{"compound": "HfZr₂N₃", "space_group": "P2₁/m", "method": "PBE+rVV10L", "density of states within about 0.4 eV of the Fermi level [states/eV per atom]": 0.311}
{"compound": "tetragonal Sr₃Ru₂O₇", "lab value": "volume = 12.96 Å³/atom (diffraction)", "method": "MACE-MPA-0 (machine-learned potential)", "volume [Å³/atom]": 14}
{"compound": "anatase TiO2", "space_group": "I41/amd", "system": "started as anatase", "lab value": "smallest direct gap = 3.5 eV (anatase)", "method": "GW (G0W0@PBE)", "theoretical smallest direct gap [eV]": 3.943}
{"compound": "MgZn3O4", "space_group": "R3m", "method": "rigid-ion Morse (force field)", "volume [Å³/atom]": 12}
{"compound": "SnGeSSe₃", "space_group": "P3m1", "system": "+2% strain along the [11̄00] axis, no transverse cell relaxation", "method": "r2SCAN+D3(BJ)", "energy relative to the unstrained cell [meV/atom]": 3.456, "uniaxial stress, positive in tension [GPa]": 2.360}
{"compound": "AsSbSeTe₂", "system": "sheet", "method": "MACE-MPA-0 (machine-learned potential)", "remark": "without LO-TO splitting", "highest zone-center phonon [cm-1]": 199}
{"compound": "GeSiO₄", "space_group": "Cmmm", "method": "PBEsol0", "theoretical band gap [eV]": 5.7}
{"compound": "SnBiSbS₄", "space_group": "I4̄m2", "method": "optB88-vdW", "volume [Å³/atom]": 27}